Calculated properties

## zirconium monosulfide [P-62m, no. 189]
hybrid DFT (HSE06) results
electronic density of states near the Fermi level (within about 0.2 eV): 0.209 states/eV per atom

## Hf3TaC2N2 [Cmmm]
hybrid DFT (HSE06) results
electronic density of states near the Fermi level (within about 0.2 eV): 0.225 states/eV per atom

## TiWNi<sub>2</sub>Zn<sub>2</sub> [P-3m1, no. 164]
HSEsol+SOC results
electronic density of states near the Fermi level (within about 0.2 eV): 0.240 states/eV per atom

## full-Heusler HfCo<sub>2</sub>Ga
AM05 results
electronic density of states near the Fermi level (within about 0.2 eV): 0.532 states/eV per atom
avg. Fermi velocity v<sub>F</sub>: 3.224 10⁵ m/s
spin polarization near the Fermi level: 39.28 %
largest on-site spin moment: 0.517 Bohr magnetons

## TiRuNiZn [Pmmm, no. 47]
hybrid DFT (HSE06) results
electronic density of states near the Fermi level (within about 0.2 eV): 0.199 states/eV per atom
avg. Fermi velocity v<sub>F</sub>: 4.032 10⁵ m/s

## TaRh<sub>2</sub>Ni [P4/mmm, no. 123]
DFT (PBEsol) results
electronic density of states near the Fermi level (within about 0.2 eV): 0.839 states/eV per atom
avg. Fermi velocity v<sub>F</sub>: 2.760 10⁵ m/s
Voigt–Reuss–Hill shear modulus: 136.4 GPa
Young's modulus (Voigt–Reuss–Hill average): 351.2 GPa
elastic tensor component C<sub>11</sub>: 403.5 GPa
elastic tensor component C<sub>12</sub>: 196.9 GPa

## Sc<sub>3</sub>RuAg<sub>2</sub> [P4/mmm, no. 123], -1% [001] uniaxial strain
DFT (PBEsol) results
electronic density of states near the Fermi level (within about 0.2 eV): 0.654 states/eV per atom
E(ε) − E(0): 0.423 meV/atom
uniaxial stress (+ tensile, − compressive): -0.881 GPa

## CrCuTe<sub>4</sub> [P2/m, no. 10], constrained to the CrAuTe<sub>4</sub> lattice
hybrid DFT (HSE06) results
electronic density of states near the Fermi level (within about 0.2 eV): 0.134 states/eV per atom
spin polarization near the Fermi level: 38.54 %
largest on-site spin moment: 3.462 Bohr magnetons

## Al<sub>2</sub>Y [I4/mmm, no. 139]
DFT (PBEsol) results
electronic density of states near the Fermi level (within about 0.2 eV): 0.738 states/eV per atom

## WTa<sub>2</sub>V<sub>3</sub>C<sub>3</sub> [P3m1, no. 156]
r²SCAN+SOC results
electronic density of states near the Fermi level (within about 0.2 eV): 0.415 states/eV per atom

## SrAgZnGa [R3m, no. 160]
DFT (PBEsol) results
electronic density of states near the Fermi level (within about 0.2 eV): 0.499 states/eV per atom
avg. Fermi velocity v<sub>F</sub>: 5.679 10⁵ m/s
Voigt–Reuss–Hill shear modulus: 21.82 GPa
Young's modulus (Voigt–Reuss–Hill average): 56.69 GPa
elastic tensor component C<sub>11</sub>: 103.0 GPa
elastic tensor component C<sub>12</sub>: 37.17 GPa

## ZrTiFeAl<sub>3</sub> [R3m, no. 160]
AM05 results
electronic density of states near the Fermi level (within about 0.2 eV): 1.094 states/eV per atom
spin polarization near the Fermi level: -7.72 %
largest on-site spin moment: 1.466 Bohr magnetons

## HfCu<sub>4</sub>Al [F-43m, no. 216]
revTPSS results
electronic density of states near the Fermi level (within about 0.2 eV): 0.468 states/eV per atom

## dizirconium carbide [P-31m, no. 162]
hybrid DFT (HSE06) results
electronic density of states near the Fermi level (within about 0.2 eV): 0.756 states/eV per atom

## AgAl5 [P-1]
AM05 results
electronic density of states near the Fermi level (within about 0.2 eV): 0.334 states/eV per atom
isotropically averaged Drude plasma energy: 8.806 eV
direction-averaged ρλ: 7.948 10⁻¹⁶ Ω m²

## MoMgZn2 [P4/mmm]
HSE12s results
electronic density of states near the Fermi level (within about 0.2 eV): 0.430 states/eV per atom
avg. Fermi velocity v<sub>F</sub>: 5.533 10⁵ m/s

## Ba2CuAu [P63/mmc]
r²SCAN+D4 results
electronic density of states near the Fermi level (within about 0.2 eV): 0.647 states/eV per atom

## Li<sub>2</sub>CdF<sub>6</sub> [Fm-3m, no. 225]
hybrid DFT (HSE06) results
remark: doubtful: a missing or small moment may come from starting with too little spin, or none
electronic density of states near the Fermi level (within about 0.2 eV): 0.599 states/eV per atom

## Ag3Si [Cmmm]
hybrid DFT (HSE06) results
electronic density of states near the Fermi level (within about 0.2 eV): 0.252 states/eV per atom

## BaMnN<sub>3</sub> [Cmcm, no. 63]
DFT (r2SCAN) results
remark: doubtful: the average over energy may be far from the value at the Fermi level itself, and can even change the other way
electronic density of states near the Fermi level (within about 0.2 eV): 0.431 states/eV per atom

## YPdSi2 [R-3m], on the lattice of YPdGe2
DFT (PBEsol) results
electronic density of states near the Fermi level (within about 0.2 eV): 0.375 states/eV per atom
avg. Fermi velocity v<sub>F</sub>: 6.169 10⁵ m/s
isotropically averaged Drude plasma energy: 4.670 eV
ħω_p,ab: 4.745 eV
bare c-axis plasma frequency ω<sub>p</sub>,c: 4.516 eV
direction-averaged ρλ: 14.98 10⁻¹⁶ Ω m²

## Fe<sub>2</sub>Co<sub>3</sub>Ge [P-3m1, no. 164], -1% [0001] uniaxial strain
DFT (PBEsol) results
electronic density of states near the Fermi level (within about 0.2 eV): 0.859 states/eV per atom
spin polarization near the Fermi level: -56.22 %
largest on-site spin moment: 2.763 Bohr magnetons
E(ε) − E(0): 1.178 meV/atom
uniaxial stress (+ tensile, − compressive): -3.346 GPa

## Sc3As2S [P-3m1], +1.2% biaxial strain in the (0001) plane
DFT-LDA results
electronic density of states near the Fermi level (within about 0.2 eV): 0.328 states/eV per atom
E(ε) − E(0): 2.977 meV/atom
average in-plane normal stress (+ tensile, − compressive): 2.119 GPa

## CaPdGa<sub>2</sub>Ge [I4mm, no. 107]
AM05 results
electronic density of states near the Fermi level (within about 0.2 eV): 0.325 states/eV per atom

## BaCd2AuZn [I4mm], on the lattice of BaMg2AuZn
vdW-DF-cx results
electronic density of states near the Fermi level (within about 0.2 eV): 0.593 states/eV per atom

## BaPdAlGa [R3m]
DFT (r2SCAN) results
electronic density of states near the Fermi level (within about 0.2 eV): 0.720 states/eV per atom
avg. Fermi velocity v<sub>F</sub>: 3.913 10⁵ m/s

## NiAuAl<sub>2</sub> [P3m1, no. 156]
optB88-vdW results
electronic density of states near the Fermi level (within about 0.2 eV): 0.460 states/eV per atom
avg. Fermi velocity v<sub>F</sub>: 5.876 10⁵ m/s

## CoNi<sub>2</sub>InSb [P3m1, no. 156]
DFT (PBEsol) results
electronic density of states near the Fermi level (within about 0.2 eV): 0.774 states/eV per atom
Voigt–Reuss–Hill shear modulus: 56.27 GPa
Young's modulus (Voigt–Reuss–Hill average): 149.7 GPa
elastic tensor component C<sub>11</sub>: 237.7 GPa
elastic tensor component C<sub>12</sub>: 151.0 GPa
elastic tensor component C<sub>13</sub>: 75.45 GPa

## MnIrCoGe [F-43m, no. 216]
hybrid DFT (HSE06) results
electronic density of states near the Fermi level (within about 0.2 eV): 0.242 states/eV per atom
spin polarization near the Fermi level: 41.21 %
Voigt–Reuss–Hill shear modulus: 75.48 GPa
Young's modulus (Voigt–Reuss–Hill average): 198.8 GPa
elastic tensor component C<sub>11</sub>: 241.1 GPa
elastic tensor component C<sub>12</sub>: 150.9 GPa

## InCrO<sub>2</sub> [R-3m, no. 166], +1.5% biaxial strain parallel to (11-20), zero out-of-plane strain
optB88-vdW results
electronic density of states near the Fermi level (within about 0.2 eV): 0.289 states/eV per atom
avg. Fermi velocity v<sub>F</sub>: 2.325 10⁵ m/s
largest on-site spin moment: 2.811 Bohr magnetons

## La<sub>2</sub>Rh<sub>3</sub>Ge [R-3m, no. 166], (0001) plane strained biaxially by -1.5%
LAK results
electronic density of states near the Fermi level (within about 0.2 eV): 0.472 states/eV per atom

## body-centered cubic metallic lithium, ε = +2.4% along [001], all other strain components zero
WC results
electronic density of states near the Fermi level (within about 0.2 eV): 0.487 states/eV per atom
avg. Fermi velocity v<sub>F</sub>: 8.438 10⁵ m/s
isotropically averaged Drude plasma energy: 6.598 eV
ħω_p,ab: 6.603 eV
bare c-axis plasma frequency ω<sub>p</sub>,c: 6.587 eV
direction-averaged ρλ: 9.801 10⁻¹⁶ Ω m²
experiment: unstrained Li (Im-3m): plasma energy 6.4 eV (by fitting optical data), plasma energy 6.4 eV (Drude fit to optical data)